Crystal & Symmetry & Method & Remark & Result & experiment \\
\hline
Ag2 Ca1 S4 Si1 & I222 & PBEsol & - & harmonic average of the effective mass of holes over crystal directions 0.349 m₀; shear modulus (VRH average) 14.21 GPa; E$_{VRH}$ 39.17 GPa; maximum zone-centre vibrational frequency of the computational cell 504.3 cm-1; isotropic Poisson ratio (VRH) 0.378; longitudinal sound velocity v$_{l}$ (polycrystalline) 4.159 km/s & - \\
Ag2 S2 Se2 Sn1 Zn1 & Fmm2 & r2SCAN & doubtful: the gap is so narrow that the bands may be inverted & harmonic average of the effective mass of holes over crystal directions 0.167 m₀ & - \\
H6 Mg2 Ru1 & Fm$\bar{3}$m & PBEsol & doubtful & harmonic average of the effective mass of holes over crystal directions 8.121 m₀ & - \\
C1 O3 Sr1 & R3m & PBEsol & - & harmonic average of the effective mass of holes over crystal directions 1.779 m₀; shear modulus (VRH average) 31.76 GPa; E$_{VRH}$ 80.16 GPa; single-crystal elastic constant C11 152.6 GPa; single-crystal elastic constant C12 47.02 GPa & C1 O3 Sr1 (Pnma): shear modulus = 31 GPa (Brillouin scattering) \\
S1 Te3 Zn4 & I$\bar{4}$2m & HSEsol+SOC & - & harmonic average of the effective mass of holes over crystal directions 0.241 m₀ & - \\
Ba1 Ca1 O1 S1 & P6$_{3}$mc & PBEsol & doubtful & harmonic average of the effective mass of holes over crystal directions 2.483 m₀ & - \\
Al1 Nb1 O6 Sn2 & Pmm2 & r2SCAN+rVV10 & doubtful & harmonic average of the effective mass of holes over crystal directions 0.469 m₀ & - \\
Cl2 Mg2 Se1 & P$\bar{3}$m1 & TM & - & harmonic average of the effective mass of holes over crystal directions 0.522 m₀ & - \\
Al1 Br5 H2 & P1 & HSE06+D3(BJ) & doubtful & harmonic average of the effective mass of holes over crystal directions 1.812 m₀ & - \\
Ge1 Li2 Se2 Te1 & Imm2 & PBEsol & - & harmonic average of the effective mass of holes over crystal directions 0.438 m₀; shear modulus (VRH average) 7.88 GPa; E$_{VRH}$ 21.64 GPa; isotropic Poisson ratio (VRH) 0.372; longitudinal sound velocity v$_{l}$ (polycrystalline) 3.077 km/s & - \\
Ga1 La1 S1 Se1 & Pm & r2SCAN+D3(BJ) & - & harmonic average of the effective mass of holes over crystal directions 0.432 m₀ & - \\
Sn2PbSiO8 & C2/m & LDA & - & harmonic average of the effective mass of holes over crystal directions 1.599 m₀ & - \\
Li5AgH4At2 & C222 & optB86b-vdW & - & harmonic average of the effective mass of holes over crystal directions 0.458 m₀ & - \\
CsTlCu2Br2Cl2 & C2 & r2SCAN+SOC & - & harmonic average of the effective mass of holes over crystal directions 2.526 m₀; E$_{mix}$ (ref. CsTlCu$_{2}$Cl$_{4}$ and CsTlCu$_{2}$Br$_{4}$, both I222) 2.77 meV per atom & - \\
Cd6 Se5 Te1 & P31m & GLLB-SC & - & harmonic average of the effective mass of holes over crystal directions 0.272 m₀ & - \\
Cd3 Mg2 S6 Zn1 & P$\bar{4}$m2 & PBEsol & - & harmonic average of the effective mass of holes over crystal directions 0.468 m₀; shear modulus (VRH average) 19.59 GPa; E$_{VRH}$ 53.19 GPa; single-crystal elastic constant C11 95.71 GPa; single-crystal elastic constant C12 36.72 GPa & - \\
VCoGe & F-43m & HLE16 & - & harmonic average of the effective mass of holes over crystal directions 0.621 m₀ & - \\
At1 Cl1 H8 N2 & F$\bar{4}$3m & rVV10 & - & harmonic average of the effective mass of holes over crystal directions 1.881 m₀; E$_{mix}$ (ref. NH$_{4}$At and NH$_{4}$Cl, both P$\bar{4}$3m) 28.30 meV per atom & - \\
Ag3 Cu1 S2 & R$\bar{3}$m & PBEsol & - & harmonic average of the effective mass of holes over crystal directions 0.432 m₀; single-crystal elastic constant C11 71.58 GPa; single-crystal elastic constant C12 72.00 GPa; single-crystal elastic constant C13 47.00 GPa; single-crystal elastic constant C33 51.67 GPa & - \\
Be1 Cs1 Sb1 & P$\bar{6}$m2 & LDA (VWN) & - & harmonic average of the effective mass of holes over crystal directions 0.309 m₀ & - \\
MgSb2O6 & C2/m & optB88-vdW & - & harmonic average of the effective mass of holes over crystal directions 3.320 m₀ & - \\
Ni1 O6 Ta2 & C2/m & PBEsol & doubtful & harmonic average of the effective mass of holes over crystal directions 1.641 m₀ & - \\
Cs2 F5 O1 Sb1 & I4mm & MS-PBEl & doubtful & harmonic average of the effective mass of holes over crystal directions 5.212 m₀ & - \\
Ir1 Rb1 S2 & R$\bar{3}$m & optB88-vdW & - & harmonic average of the effective mass of holes over crystal directions 0.872 m₀; shear modulus (VRH average) 43.06 GPa; E$_{VRH}$ 108.5 GPa; single-crystal elastic constant C11 168.1 GPa; single-crystal elastic constant C12 48.02 GPa & - \\
As1 K1 Na2 O4 & I$\bar{4}$2m & HLE17 & doubtful & harmonic average of the effective mass of holes over crystal directions 5.638 m₀ & - \\
Cd2 Hg2 S1 Se3 & Pm & HISS & - & harmonic average of the effective mass of holes over crystal directions 0.258 m₀; E$_{mix}$ (ref. Cd$_{4}$SSe$_{3}$ and Hg$_{4}$SSe$_{3}$, both Pm) 0.533 meV per atom & - \\
Bi1 O5 Sb1 Si1 & Cm & HLE17 & doubtful & harmonic average of the effective mass of holes over crystal directions 1.853 m₀ & - \\
La3 Se8 Y1 & Cm & PBEsol & - & harmonic average of the effective mass of holes over crystal directions 0.457 m₀; shear modulus (VRH average) 17.44 GPa; E$_{VRH}$ 47.73 GPa; maximum zone-centre vibrational frequency of the computational cell 223.3 cm-1; isotropic Poisson ratio (VRH) 0.369; longitudinal sound velocity v$_{l}$ (polycrystalline) 3.845 km/s & - \\
Ag2 Mg1 Si1 Te4 & I$\bar{4}$2m & PBEsol & - & harmonic average of the effective mass of holes over crystal directions 0.197 m₀; shear modulus (VRH average) 13.90 GPa; E$_{VRH}$ 37.90 GPa; single-crystal elastic constant C11 58.93 GPa; single-crystal elastic constant C12 41.65 GPa & - \\
SnBiSe3 & R-3 & r2SCAN+rVV10 & doubtful: the gap is so narrow that the bands may be inverted & harmonic average of the effective mass of holes over crystal directions 0.238 m₀ & - \\
MoSiGe & P3212 & LAK & doubtful: the gap is so narrow that the bands may be inverted & harmonic average of the effective mass of holes over crystal directions 0.534 m₀ & - \\
Tl2SnPbBr6 & R3 & BLYP & - & harmonic average of the effective mass of holes over crystal directions 0.458 m₀ & - \\